Formula, Symmetry, Case, Method, Remark, Result, experiment
Zn2Sr4LaBa3, "Amm2, no. 38", -, DFT-PBEsol, -, volume per atom 42.6 A^3/atom, -
BiGd, "Fm-3m, no. 225", -, SOGGA, -, largest single-site spin moment (m_max) 6.783 μB, -
Ni3GeTe2, "P63/mmc, no. 194", "two-dimensional crystal, thickness of 2 layers", PBEsol+DMFT, -, highest long-lived on-site d-electron moment in the paramagnetic (PM) phase 0.078 μB; largest unscreened (instantaneous) d-shell local moment 0.991 μB; QP mass enhancement 1.248, -
Al2BaO4, "P21/m, no. 11", -, DFT-HSE06, -, calculated bandgap energy 5.15 eV, "Al2BaO4 (P63): optical gap = 6.5 eV (roughly, at 10 K, by ultraviolet excitation spectroscopy, on a powder)"
Bi3GaAl2Cs3H3, "R3, no. 146", -, SevenNet-l3i5 (machine-learned potential), -, polycrystalline transverse sound velocity 1.178 km/s; ΘD (elastic) 122.9 K, -
(110)-oriented Cu4Ag surface, "P4/mmm, no. 123", 7.6 Å thin film, DFT-HSE06, doubtful: it includes the strain energy of another functional's geometry, γ_surf 1.19 J m-2, -
(100)-oriented Pt4Fe surface, "I4/m, no. 87", 9.2 Å thin film, DFT-r2SCAN, -, average nearest-neighbor distance 2.665 angstrom; slab thickness d between the centres of the outermost atoms 8.277 angstrom; minimum nearest-neighbour distance 2.634 angstrom, -
RuZr2Ge2, "P4/mbm, no. 127", "neutral Zr_{Ru}, vs. pure elements, 30 atoms/cell", PET-MAD-S 1.6 (machine-learned potential), -, formation energy 0.38 eV, -
AgPd5Si, "P4/mmm, no. 123", "Au_{Pd} (12-fold site), 1 of 20 replaced", DFT-r2SCAN, -, a 3.960 angstrom; cell length c 6.913 angstrom; mean distance between the dopant and its 12 nearest neighbours 2.846 angstrom; volumetric strain based on volume per atom 0.631 %, -
YCo2BGe, I4mm, "(100) surface, 3.7 Å film", r2SCAN+rVV10, -, γ_surf 2.40 J m-2, -
(11-20)-oriented AlSiCN surface, "P3m1, no. 156", 6.2 Å thin film, HSEsol, -, electron affinity χ 2.73 eV, -
Tl2Cd4Ag2S7Cl, "Cm, no. 8", close dopant pair, DFT-PBEsol, doubtful, E_int of the pair (< 0 for attraction) -0.582 eV, -
HfTi2Se, Cmcm, "(110) surface, 9.9 Å film", DFT-r2SCAN, -, average nearest-neighbor distance 2.589 angstrom; slab thickness d between the centres of the outermost atoms 8.755 angstrom; minimum nearest-neighbour distance 2.468 angstrom, -
(101)-oriented PdRh2La2 surface, "P4/mbm, no. 127", 3.4 Å thin film, DFT-PBEsol, -, electronic DOS in a window of about ±0.2 eV centered on the Fermi energy 0.472 states/eV per atom, -
(100)-oriented Ga4Ti2La surface, "I4/mmm, no. 139", 10.3 Å thin film, DFT-r2SCAN, -, average nearest-neighbor distance 2.731 angstrom; slab thickness d between the centres of the outermost atoms 9.330 angstrom; minimum nearest-neighbour distance 2.607 angstrom, -
Ca2PbBr6, P-31m, "(10-10) surface, 6.3 Å film", DFT-r2SCAN, -, electron affinity χ 2.46 eV, -
Rb5H3Cl2, "C2/m, no. 12", "neutral V_{Rb} (12-fold site), vs. pure elements, 30 atoms/cell", r2SCAN+rVV10, doubtful: it includes the strain energy of another functional's geometry, formation energy 3.25 eV, -
(100)-oriented V2TiHfO8 surface, "Cmmm, no. 65", 9.7 Å thin film, DFT-PBEsol, -, net spin moment 0.17 μ_B/atom, -
(010)-oriented Al2In3P4As surface, "Imm2, no. 44", 6.1 Å thin film, DFT-PBEsol, -, ionization potential (IP) 5.14 eV, -
PdSrP, "P-6m2, no. 187", "neutral Pd_{i}, vs. pure elements, 24 atoms/cell", DFT-r2SCAN, -, formation energy 0.81 eV, -
(110)-oriented CoRuHfSc surface, "P4mm, no. 99", 6.7 Å thin film, DFT-r2SCAN, doubtful, γ_surf 2.28 J m-2, -
(001)-oriented PbFCl-type NdSF surface, -, 6.8 Å thin film, DFT-r2SCAN, -, electron affinity χ 5.42 eV, -
Ga6AuRu5, "Immm, no. 71", -, DFT-HSE06, -, calculated bandgap energy 0.00 eV, -
Sn2Mg6O, "P-3m1, no. 164", -, SevenNet-l3i5 (machine-learned potential), -, elastic modulus C44 18.60 GPa; frequency of the highest optical mode at Γ in the computed cell 407.1 cm^-1; Poisson's ratio (Voigt–Reuss–Hill average) 0.379; isotropic aggregate VP 4.764 km/s; polycrystalline transverse sound velocity 2.107 km/s; ΘD (elastic) 265.3 K, -
CaGeO3 wollastonite, -, "S_{O} (site 8 of 9), 1 of 18 replaced", MACE-MPA-0 (machine-learned potential), -, substitution energy E_sub 3.09 eV, -
SrRu2O6, P-31m, "Cl substituting for O, 1 in 18", PBEsol+SOC, -, net spin magnetization integrated over the cell 1.016 μB; largest single-site spin moment (m_max) 0.571 μB; highest atom-resolved orbital moment mL in absolute value 0.010 μB, -
(101)-oriented Cs2TeI4 surface, "I4/mmm, no. 139", 12.9 Å thin film, r2SCAN+D3(BJ)-ATM, -, γ_surf 0.11 J m-2, -
Ag2HgBr4, I-42m, -, DFT-PBEsol, -, hole effective mass mh* harmonically averaged over directions 0.611 m_0; Hill shear modulus 3.66 GPa; E_Hill 9.85 GPa; elastic modulus C11 12.46 GPa; elastic modulus C12 8.40 GPa, -
Ag2Au4Pd5, "P-1, no. 2", "Pt_{Ag}, 1 of 6 replaced", DFT-HSE06, -, electronic DOS in a window of about ±0.4 eV centered on the Fermi energy 0.407 states/eV per atom, -
Y2SrF8, "P4/mmm, no. 123", -, B3PW91, -, calculated width of the largest electronic gap close to EF 9.312 eV; calculated energy separation between the highest filled and lowest empty states 9.312 eV, -
Na2TiGeO5, P4/nmm, "neutral H interstitial, 36-atom cell", r2SCAN+D3(BJ), -, net spin magnetization integrated over the cell 1 μB; largest single-site spin moment (m_max) 0.645 μB, -
Ge, P43212, -, Tersoff (force field), -, Hill shear modulus 22.03 GPa; E_Hill 54.14 GPa; elastic modulus C11 87.89 GPa; elastic modulus C12 36.90 GPa; elastic modulus C13 16.67 GPa; elastic modulus C33 31.52 GPa, "Ge (Fd-3m): shear modulus = 56.46 GPa; Ge (diamond, Fd-3m): Young's modulus = 136 GPa (isotropic polycrystal average)"